Simulation summary

orthorhombic Ta3LaO9 [Pnma] | PBEsol | volume per atom 12.1 A^3/atom [lab value: volume 12.11 Å³/atom (diffraction)]
tetragonal GdTe2 [P4/nmm], -1% uniaxial strain along [001] | PBEsol | volume per atom 28.2 A^3/atom
W3SSe5 [Cm] | rev-vdW-DF2 | volume per atom 20.2 A^3/atom
fergusonite TaLuO4 [C2/c] | HSE06 | volume per atom 12.0 A^3/atom [lab value: TaLuO4 (P2/c): volume 11.92 Å³/atom (diffraction)]
2H-NbSe2 [P6_3/mmc], -1% uniaxial strain along [11-20] | LDA | volume per atom 20.9 A^3/atom [lab value: unstrained NbSe2 (P63/mmc): volume 21.44 Å³/atom (diffraction)]
Sr3LaRuZnO8 [Amm2] | r2SCAN | volume per atom 13.9 A^3/atom
monoclinic TiHf5C2N4 [C2/m], +0.5% biaxial strain in the (001) plane | r2SCAN | volume per atom 11.6 A^3/atom
tetragonal CuZn7O8 [P4/mmm] | PBEsol | volume per atom 9.6 A^3/atom
monoclinic AsS2 [C2/m] | HSE06+D3 | volume per atom 23.5 A^3/atom
cubic NbHf3N [Pm-3m] | PBEsol | volume per atom 17.1 A^3/atom
orthorhombic PtNiCo2La2 [Imm2] | PET-OMat-S (machine-learned potential) | volume per atom 20.1 A^3/atom
monoclinic GaCd2LiSe3S [Cc] | HSE06 | volume per atom 25.3 A^3/atom
monoclinic Al2Ga4P3As3 [Pm], +2.4% uniaxial strain along [100] | GFN1-xTB (tight binding) | volume per atom 22.9 A^3/atom
Y4CuAuZn2 [Pmm2] | SOGGA | volume per atom 21.4 A^3/atom
NiAgPt5 [R3m] | PBEsol | volume per atom 14.7 A^3/atom
orthorhombic WUB4 [Cmmm], +3% biaxial strain in the (001) plane | r2SCAN (remark: doubtful) | volume per atom 11.0 A^3/atom